PbSn2S3 (space group P-1, No. 2), neutral antisite Sn on the Pb sublattice (Sn_Pb), vs. pure elements, 36 atoms/cell by mBEEF (remark: doubtful: it includes the strain energy of another functional's geometry) => E_f 0.15 eV
Be12Ti (space group C2/m, No. 12) by LAK => density of states N(E) averaged over approximately EF ± 0.4 eV 0.192 states/eV per atom
copper diphosphide (CuP2) (space group P21/c, No. 14), (001) surface plane, 3.4 Å slab by HSE06+D3(BJ) => calculated VBM–CBM gap 0.00 eV; vs experiment: bulk CuP2 (P21/c): band gap 1.51 eV (optical absorption edge at room temperature)
Pd3In(311) surface (space group Pm-3m, No. 221), 7.2 Å slab by DFT (r2SCAN) => mean distance to the closest neighbouring atom 2.723 Å, slab thickness between the outermost nuclei 5.852 Å, shortest interatomic contact 2.691 Å
LaIr2SnSb (space group P4/nmm), (100) surface, 4.4 Å film by DFT (PBEsol) (remark: doubtful) => density of states N(E) averaged over approximately EF ± 0.2 eV 0.482 states/eV per atom
Nb6MoRu (space group I4/mmm), (100) surface, 4.5 Å film by DFT (PBEsol) => density of states N(E) averaged over approximately EF ± 0.2 eV 1.217 states/eV per atom
La3AgSiSe7 (space group P63), Sb substituting for Se (site 1 of 3), 1 in 28 by DFT (PBEsol) => substitutional energy 2.71 eV
Ti5TaRu6 (space group Immm), (001) surface, 6.5 Å film by DFT (PBEsol) => work function φ 4.65 eV
Sn3SiO8 (space group P3m1) by rigid-ion Morse (force field) (remark: doubtful: the cell and its end members may not have kept one structure) => ΔH_mix relative to SiO2 (P63/mmc) and SnO2 (P63/mmc) 41.23 meV per atom
PdAg4Zn5 (space group P4/mmm, No. 123) by DFT (r2SCAN) => density of states N(E) averaged over approximately EF ± 0.2 eV 0.287 states/eV per atom
BaGaAl(11-20) surface (space group P-6m2, No. 187), 13.3 Å slab by DFT (r2SCAN) => density of states N(E) averaged over approximately EF ± 0.2 eV 0.678 states/eV per atom
Sc3AsS2 (space group P-3m1, No. 164), Sb atom occupying an As lattice site (Sb_As), 1/4 substitution by DFT-LDA => substitutional energy 1.40 eV
Pt4Au5 (space group I4/mmm, No. 139), neutral vacant Au site (Va_Au) (next to 6 Au and 6 Pt), platinum-rich, 27 atoms/cell by DFT (r2SCAN) => E_f 1.04 eV
AuGaSe2(101) surface (space group P42/m, No. 84), 4.4 Å slab by HSEsol => ionization potential (IP) 6.16 eV
manganese monoboride (MnB) (space group Cmcm, No. 63) by r2SCAN+rVV10 => atomic volume 8.3 Å³ per atom; vs experiment: MnB (Pnma): volume 8.58 Å³/atom (diffraction)
Mg2AgAuO4 (space group Cmmm, No. 65) by revTPSS (remark: doubtful: it includes the strain energy of another functional's geometry) => E_form -1.33 eV atom⁻¹
Nb5CrMn4 (space group P4/mmm), (110) surface, 8.6 Å film by hybrid DFT (HSE06) (remark: doubtful) => work function φ 4.38 eV
Nb3Si2 (space group P4/mbm, No. 127), Li atom occupying a Si lattice site (Li_Si), 6.25% Li doping by DFT (r2SCAN) => unit cell dimension a 6.740 Å, c 3.490 Å, ⟨dNN⟩ (dopant site, 9-fold coordination) 2.650 Å, volume change per atom -0.187 %
NaSO4(001) surface (space group P-1, No. 2), 11.5 Å slab by HISS => calculated Eg^dir 7.981 eV
Ba2MgF6, (100) slab, thickness ≈ 8 Å, indices referred to the ordered cell by DFT (PBEsol) => electron affinity 1.26 eV
AuGaS2 (space group R-3m, No. 166) by r2SCAN-L => calculated maximum gap around the Fermi energy 0.943 eV, calculated ε(lowest unoccupied) − ε(highest occupied) 0.943 eV
ordered InSe0.5S0.5(110) surface (space group Pmn21, No. 31), 7.6 Å slab by vdW-DF3-opt1 => electron affinity 4.99 eV
LaMnSbO6 (space group P312), (11-20) surface, 5.1 Å film by hybrid DFT (HSE06) => calculated VBM–CBM gap 3.14 eV
BaMg5Pt2 (space group Immm, No. 71) by HSE12s => calculated VBM–CBM gap 0.00 eV